DFT results

GW (G0W0 from PBE) gives cubic perovskite RbPbCl3 (at 2 gigapascals) a calculated direct band gap of 2.965 eV.
In experiments on Sb (Fm-3m), the volume is 24.49 Å³/atom (diffraction). DFT-r2SCAN predicts that fcc Sb [Fm-3m] has a volume per atom of 27.1 A^3/atom.
DFT-PBE gives MnFePt [Fmm2] (uniaxial [001] strain of -4.5%) (remark: doubtful) a strain-induced change in total energy of 12.29 meV atom⁻¹.
Experimentally, unstrained BN (P63/mmc) has a volume of 9.04 Å³/atom (diffraction). vdW-DF-cx gives hexagonal BN (-1.2% isotropic strain within the (0001) plane) a volume per atom of 8.4 A^3/atom.
DFT-PBE gives Cd3SeTe2 [Imm2] a hole conductivity effective mass (directional harmonic mean) of 0.114 m_0.
DFT (LDA) predicts that CoNiGeSi [Pmc21] has a density of states N(E) averaged over approximately EF ± 0.2 eV of 0.351 states/eV per atom.
DFT-PBE gives In3AlGa2P6 [P31m] a calculated direct band gap of 0.848 eV.
MACE-MPA-0 (machine-learned potential) predicts that Ba2PbSnO6 [C2/m] has a formation energy of -2.08 eV per atom.
DFT-r2SCAN predicts that PbTi2SnO6 [P4/mmm] has a formation energy of -2.48 eV per atom.
r2SCAN+D3(BJ) gives GaB3N3P [Pmm2] a conduction-band effective mass of 0.58 m_0.
rigid-ion Morse (force field) predicts that monoclinic Li2ZrO3 [C2/c] (+0.5% biaxial strain in the (001) plane) has a strain-induced change in total energy of 0.319 meV atom⁻¹ and an avg. in-plane stress (+ = tension) of 0.996 GPa.
DFT-HSE06 gives SnSiO4 [I-4m2] a calculated direct band gap of 4.626 eV.
DFT-PBEsol predicts that PdPt5GeSi5 [Pm] (remark: doubtful: it includes the strain energy of another functional's geometry) has a formation energy of -0.61 eV per atom.
r2SCAN+rVV10 predicts that α-CsReO4 [I41/amd] has a volume per atom of 20.6 A^3/atom.
SevenNet-0 (machine-learned potential) predicts that SnWS3Se [Ima2] has a formation energy of -0.50 eV per atom.
DFT-r2SCAN predicts that Si2As2O [Cmc21] has a calculated direct band gap of 1.527 eV.
DFT-PBE predicts that YNbN2S [P-6m2] (uniaxial [0001] strain of +1%) (remark: without LO-TO splitting) has a highest Γ-point phonon frequency of 785 cm-1.
DFT-PBEsol gives RuCuNb2 [P4/mmm] a Debye characteristic temperature from elastic data of 321.5 K.
DFT-PBEsol predicts that tetragonal perovskite PbVO3 (remark: doubtful: the gap is so narrow that the bands may be inverted) has a hole conductivity effective mass (directional harmonic mean) of 3.960 m_0.
AM05 predicts that Cs2SnBr4Cl2 [I4/mmm] has an elastic stiffness c33 of 12.39 GPa, an elastic stiffness c44 of 5.32 GPa, a Poisson's ratio from the Hill-averaged bulk and shear moduli of 0.255, a longitudinal wave speed cL in a polycrystal of 1.883 km/s, a polycrystalline transverse sound velocity of 1.079 km/s and a Debye characteristic temperature from elastic data of 107.1 K.
optB86b-vdW gives Sr2RuSnO6 [I4/m] a calculated bandgap energy of 0.00 eV.
DFT-PBE gives NbZrC2 [P4/mmm] a density of states N(E) averaged over approximately EF ± 0.2 eV of 0.318 states/eV per atom and a ⟨vF⟩ of 6.607 10⁵ m/s.
DFT (LDA) predicts that Ag4Cu3Al [Pmm2] has a volume per atom of 14.2 A^3/atom.
In the lab, TiO2 (P42/mnm) shows a volume of 10.38 Å³/atom (diffraction). DFT-PBE gives TiO2 [P3221] a volume per atom of 20.0 A^3/atom.
DFT-r2SCAN predicts that AuSi2N3 [Cmc21] (+2.4% biaxial strain in the (100) plane) (remark: doubtful) has a conduction-band effective mass of 1.04 m_0.
DFT (LDA) predicts that BaCaZr2O6 [Fm-3m] has a hole conductivity effective mass (directional harmonic mean) of 1.194 m_0.
DFT-r2SCAN gives BaVCrO4 [Pmmn] a magnetic moment of 0.00 Bohr magnetons per atom.
PET-MAD-S 1.6 (machine-learned potential) predicts that a sheet of AlI3 (+3% biaxial strain in its plane) has a strain-induced change in total energy of 10.45 meV atom⁻¹ and a mean in-plane 2D stress (positive = tensile) of 0.992 N/m.
DFT-r2SCAN gives ZnTiPt2 [Fm-3m] a volume per atom of 15.0 A^3/atom.
DFT-PBEsol predicts that ZrMo2Cr [P2/m] has a theoretical density of 8.947 g/cm3, a mean nearest-neighbour (NN) spacing of 2.655 Å, a cell parameter a of 2.811 Å, a b of 4.342 Å, a cell parameter along the c axis of 5.174 Å and an angle between the a and c axes of the conventional cell of 99.99 °.
DFT-PBEsol gives Mo3Ru3Co [R3m] (-1.5% biaxial strain in the (0001) plane) an out-of-plane strain normal to (0001) of 0.931 %.
BLYP predicts that layered LiCoO2 [R-3m] (-1% biaxial strain in the (11-20) plane) has a conduction-band effective mass of 1.54 m_0.